Calculated properties

compound, symmetry, system, theory, remark, result, lab value
Ag, -, "thin film exposing the (0001) face, ~7 Å thick", GGA-PBE, -, work function 4.55 eV, -
hexagonal C2 Mo1 Si1(11-20) surface, P6_3mc, 6.1 Å thick film, LDA, -, EA 5.00 eV, -
tetragonal Ge1 Ir1 Pd1, P4/nmm, -, GGA-PBE, -, lattice parameter a 3.896 Å; lattice parameter c 6.334 Å; mass per unit volume 12.82 g/cm³; mean nearest-neighbour (NN) spacing 2.443 Å; shortest interatomic distance 2.416 Å, -
orthorhombic Cd1 O2 Zn1, Pmc2_1, -, GGA-PBE, -, ΔEf -1.21 eV atom⁻¹, -
ZnO, F-43m, "neutral Zn vacancy, 32-atom cell", r2SCAN+D4, "doubtful: the moment doesn't fit the electron count, so bands are partly filled on this k-mesh", total magnetization of the cell 1.732 μB; maximum local spin moment 0.207 μB, -
trigonal S3 Se1 Zn4(11-20) surface, P3m1, 5.7 Å thick film, revPBE, -, IP 5.98 eV, -
As2 Te3, -, two-dimensional crystal, optB86b-vdW, -, IP 4.94 eV, -
orthorhombic Nb1 O4 Ti1, Cmmm, "neutral missing O atom (v_O) (next to 2 Nb and 1 Ti), 24 atoms/cell", LDA, -, mean radial shift ⟨Δr⟩ of the defect's first neighbours (negative if inward) -0.123 Å; maximum atomic displacement in the host lattice 0.195 Å, -
rhombohedral Hg4 Se1 Te4 Zn1(11-20) surface, R3m, 9.0 Å thick film, GGA-PBEsol, -, EA 4.29 eV, -
orthorhombic B1 Co1(001) surface, Pnma, 7.8 Å thick film, LDA, doubtful: it includes the strain energy of another functional's geometry, specific surface energy 3.80 J/m², -
rhombohedral Al1 Ga1 O3(11-20) surface, R3c, 7.3 Å thick film, GGA-PBEsol, -, IP 7.08 eV, -
orthorhombic Al1 Ga4 P5, Imm2, -, GGA-PBE, -, ΔEf -0.47 eV atom⁻¹, -
tetragonal Al2 As1 P1, P-4m2, "neutral As-on-Al antisite (As_Al), pure-element reservoirs, 32-atom supercell", r²SCAN, doubtful: it includes the strain energy of another functional's geometry, formation energy E_f 2.83 eV, -
rhombohedral Co1 Pt1 Si4(11-20) surface, R-3m, 3.9 Å thick film, GGA-PBE, -, work function 4.81 eV, -
monoclinic Al3 Ga6 In2 P12 Sb1, C2, -, GFN1-xTB (tight binding), -, cell volume per atom 22.8 Å^3/atom, -
monoclinic As2 Br2 Nb1 V1, Cm, "two-dimensional crystal, thickness of 2 layers", PBE+D3(BJ), -, mean nearest-neighbour (NN) spacing 2.533 Å; thickness d from the bottommost to the topmost atom 9.764 Å; avg. interlayer spacing 6.327 Å, -
monoclinic Al2 As2 Ga1 In1 Sb2, Pm, -, LDA, -, ΔEf -0.22 eV atom⁻¹, -
monoclinic Bi1 Cl4 Na1, C2/m, "two-dimensional crystal, 1L", LDA, doubtful: it includes the strain energy of another functional's geometry, ΔEf -1.36 eV atom⁻¹, -
Ba2HF3, R3m, "S substituting for F (site 3 of 3), 1 in 12", GGA-PBEsol, -, substitutional energy 5.81 eV, -
B20 OsSi(001) surface, -, 7.1 Å thick film, HSEsol, "doubtful: the step to a band edge, which was taken from another method's bands, may not hold here", calculated electronic band gap 0.17 eV, bulk OsSi (P213): band gap 0.34 eV (direct)
ZrO2, P42/nmc, "(100) surface, 5.4 Å film", GGA-PBE, -, EA 2.13 eV, ZrO2 (phase not stated): electron affinity 2.07 eV
Ga1 P1(110) surface, -, 7.7 Å thick film, RPBE, -, IP 5.37 eV, ionisation energy 6.01 eV ((110) face)
monoclinic As1 Au1 Cu2 S3 Se1, Cm, -, PBE+D4, -, density of states N(E) averaged over approximately EF ± 0.4 eV 0.480 states/eV per atom; ΔH_mix relative to AuCu2AsS4 (P-42m) and AuCu2AsSe4 (P-42m) -0.770 meV per atom, -
orthorhombic Li3 Sb1, Immm, -, GGA-PBEsol, doubtful, average high-frequency dielectric constant 10.05; long-wavelength index of refraction (isotropic average) 3.171, -
TaRuN, P4/nmm, "(100) surface, 4.5 Å film", r²SCAN, -, density of states N(E) averaged over approximately EF ± 0.2 eV 0.896 states/eV per atom, -
3C-SiC(110) surface, -, 9.2 Å thick hydrogen-passivated film, HSE06, -, IP 5.75 eV, -
orthorhombic C1 Ge1 Si4(010) surface, Imm2, 7.3 Å thick film, revPBE, -, density of states N(E) averaged over approximately EF ± 0.2 eV 0.197 states/eV per atom, -
monoclinic Cs3 I4 La3 Si2, Cc, "neutral missing Si atom (v_Si) (site 1 of 2), 24 atoms/cell", GGA-PBE, -, mean radial shift ⟨Δr⟩ of the defect's first neighbours (negative if inward) 0.201 Å; maximum atomic displacement in the host lattice 0.553 Å, -
Pt2Mo-type VNi2, Immm, "(010) surface, 7.0 Å film", GGA-PBEsol, -, density of states N(E) averaged over approximately EF ± 0.2 eV 1.240 states/eV per atom, -
orthorhombic Li1 N3 Si2(110) surface, Cmc2_1, 9.2 Å thick film, WC, -, calculated electronic band gap 3.64 eV, bulk Li1 N3 Si2 (Cmc21): band gap 6.4 eV (powder)
S3 Sb4 Te3, -, "Pb-on-Sb substitution (Pb_Sb) (site 2 of 2) in a sheet, site fraction 1/8", PBE+D3, doubtful: it includes the strain energy of another functional's geometry, substitutional energy -0.15 eV, -
orthorhombic Mo2 S8 Ta1 Ti1, Pmm2, "neutral S-on-Mo antisite (S_Mo) (site 1 of 2), pure-element reservoirs, 24-atom supercell", rev-vdW-DF2, doubtful: it includes the strain energy of another functional's geometry, formation energy E_f 4.04 eV, -